{"formula": "Tl3OI", "sg": "#221", "xc": "LDA", "remark": "without LO-TO splitting", "highest phonon wavenumber at q = 0 (without LO–TO splitting) [cm-1]": 63}
{"formula": "Nb5Ag", "sg": "Cmmm", "xc": "vdW-DF", "density of states within about 0.2 eV of the Fermi energy [states/eV per atom]": 1.036}
{"formula": "ZrGeSb", "sg": "#129", "case": "+2% [001] uniaxial strain", "xc": "HSE06", "computed energy gap [eV]": 0.00}
{"formula": "Pb2CaSrTeS3", "sg": "#6", "case": "with the lattice vectors of SrCaSn2TeS3", "xc": "r2SCAN", "average nearest-neighbor distance [angstrom]": 2.880, "average Pb-site bond length (6 nearest neighbors) [angstrom]": 3.132}
{"formula": "InAgTe2", "sg": "#160", "xc": "HSE03", "lowest optical phonon frequency at Γ (imaginary shown as negative) [cm-1]": 27.72}
{"formula": "Cs3PS3", "sg": "#160", "case": "-0.75% [1-100] uniaxial strain", "xc": "PBEsol", "remark": "without LO-TO splitting", "highest phonon wavenumber at q = 0 (without LO–TO splitting) [cm-1]": 440}
{"formula": "Sn2CuAu2Ni", "sg": "#71", "xc": "PBEsol", "density of states within about 0.2 eV of the Fermi energy [states/eV per atom]": 0.431}
{"formula": "Ga4Au4Sc2YLa", "sg": "#12", "xc": "PET-MAD-S 1.6 (machine-learned potential)", "volume per atom [Å³/atom]": 20.3}
{"formula": "Al3Ti6CN2", "sg": "#12", "case": "with the lattice vectors of Hf6Al3CN2", "xc": "AM05", "density of states within about 0.4 eV of the Fermi energy [states/eV per atom]": 0.664}
{"formula": "W2BiAgO8", "sg": "#2", "xc": "r2SCAN", "mean electronic dielectric constant ε∞": 5.567, "long-wavelength refractive index n∞ averaged over polarisation directions": 2.359}
{"formula": "TaS2", "sg": "#166", "case": "-2.4% [1-100] uniaxial strain", "xc": "LDA", "volume per atom [Å³/atom]": 18.2, "lab value": "unstrained TaS2 (Fmm2): volume = 35.06 Å³/atom (diffraction)"}
{"formula": "RhAlF6", "sg": "#148", "xc": "r2SCAN", "remark": "doubtful", "reciprocal of the direction-averaged inverse hole effective mass [mₑ]": 6.187}
{"formula": "Ni2LaP2", "sg": "#139", "case": "+1% (001) biaxial strain", "xc": "r2SCAN", "ρ0λ along c [10⁻¹⁶ Ω m²]": 12.81, "E(ε) − E(0) [meV/atom]": 1.933, "half-trace of the in-plane stress tensor (compression negative) [GPa]": 2.095}
{"formula": "InScS2", "sg": "#194", "xc": "PBEsol+D3(BJ)-ATM", "volume per atom [Å³/atom]": 20.6}
{"formula": "Ni2TaP2", "sg": "#164", "xc": "r2SCAN", "density of states within about 0.2 eV of the Fermi energy [states/eV per atom]": 0.515, "orientationally averaged unscreened plasma frequency [eV]": 5.034, "ħω_p,ab [eV]": 4.740, "c-axis Drude plasma frequency [eV]": 5.575, "product of resistivity and electron mean free path, averaged over directions [10⁻¹⁶ Ω m²]": 10.17, "in-plane ρ0 × λ (⊥ c) [10⁻¹⁶ Ω m²]": 11.22}
{"formula": "BeSrPH", "sg": "#156", "xc": "PBEsol", "remark": "without LO-TO splitting", "highest phonon wavenumber at q = 0 (without LO–TO splitting) [cm-1]": 1418}
{"formula": "Ca5STe4", "sg": "I-4m2", "xc": "PET-OMAD-S (machine-learned potential)", "lowest optical phonon frequency at Γ (imaginary shown as negative) [cm-1]": 24.55}
{"formula": "NaAg3Cl3Br", "sg": "P4/mmm", "xc": "r²SCAN-L", "reciprocal of the direction-averaged inverse hole effective mass [mₑ]": 0.636, "mixing enthalpy with respect to Pm-3m Na4Cl3Br and Pm-3m Ag4Cl3Br [meV/atom]": 1.090}
{"formula": "InSbO3", "sg": "#160", "xc": "r2SCAN", "effective mass of electrons [mₑ]": 0.47}
{"formula": "Ti3Te4", "sg": "R-3m", "xc": "rVV10", "density of states within about 0.2 eV of the Fermi energy [states/eV per atom]": 1.147, "spin polarisation near the Fermi level [%]": 72.12, "polycrystalline shear modulus in the Voigt-Reuss-Hill approximation [GPa]": 13.69, "Young's modulus (Voigt–Reuss–Hill average) [GPa]": 36.37, "single-crystal elastic constant C11 [GPa]": 65.61, "single-crystal elastic constant C12 [GPa]": 14.55}
{"formula": "rhombohedral FeLaO3", "xc": "LAK", "net magnetization [μB/atom]": 1.00, "lab value": "FeLaO3 (orthorhombic perovskite, Pnma): saturation moment per atom = 0.0088 μB (single crystal, in a saturating field, weak ferromagnetic moment of canted antiferromagnet, bulk)"}
{"formula": "ZnLiCsTe2", "sg": "#156", "xc": "LDA", "effective mass of electrons [mₑ]": 0.12}
{"formula": "Sn3Si2Ge2C3", "sg": "Cm", "xc": "r2SCAN", "density of states within about 0.4 eV of the Fermi energy [states/eV per atom]": 0.173, "frequency of the highest optical mode at Γ in the computed cell [cm-1]": 739.6}
{"formula": "NiLaO4", "sg": "#2", "case": "uniaxial strain ∥ [001]: +2%, transverse dimensions constant", "xc": "PBEsol+DMFT", "computed energy gap [eV]": 1.65}
{"formula": "Sr2SCl2", "sg": "R-3m", "xc": "r²SCAN+rVV10", "volume per atom [Å³/atom]": 29.6}
{"formula": "Pb3SnS4", "sg": "C2/m", "case": "-0.75% biaxial strain in the (001) plane", "xc": "HSE06", "remark": "doubtful", "computed energy gap [eV]": 0.46}
{"formula": "Ta", "sg": "#229", "case": "+1.2% [111] uniaxial strain", "xc": "r²SCAN+SOC", "computed energy gap [eV]": 0.00, "lab value": "unstrained Ta (Im-3m): band gap = 0 eV (a metal, no gap)"}
{"formula": "Co3KCs2Se6", "sg": "#12", "case": "+1.2% (100) biaxial strain", "xc": "PBEsol", "E(ε) − E(0) [meV/atom]": 1.698, "half-trace of the in-plane stress tensor (compression negative) [GPa]": 1.007}
{"formula": "Ba2SrS3", "sg": "Immm", "xc": "r2SCAN", "ΔHf [eV atom⁻¹]": -2.44}
{"formula": "B19 PtV", "case": "+4.5% [001] uniaxial strain", "xc": "LAK", "volume per atom [Å³/atom]": 14.8, "lab value": "unstrained PtV (P4/mmm): volume = 14.08 Å³/atom (diffraction)"}
{"formula": "RhAgZnH6", "sg": "#216", "xc": "PBEsol+SOC", "remark": "doubtful: it includes the strain energy of another functional's geometry", "ΔHf [eV atom⁻¹]": 0.07}
{"formula": "NbAuAl2", "sg": "P4/mmm", "case": "-2% biaxial strain in the (100) plane", "xc": "r2SCAN", "volume per atom [Å³/atom]": 15.8}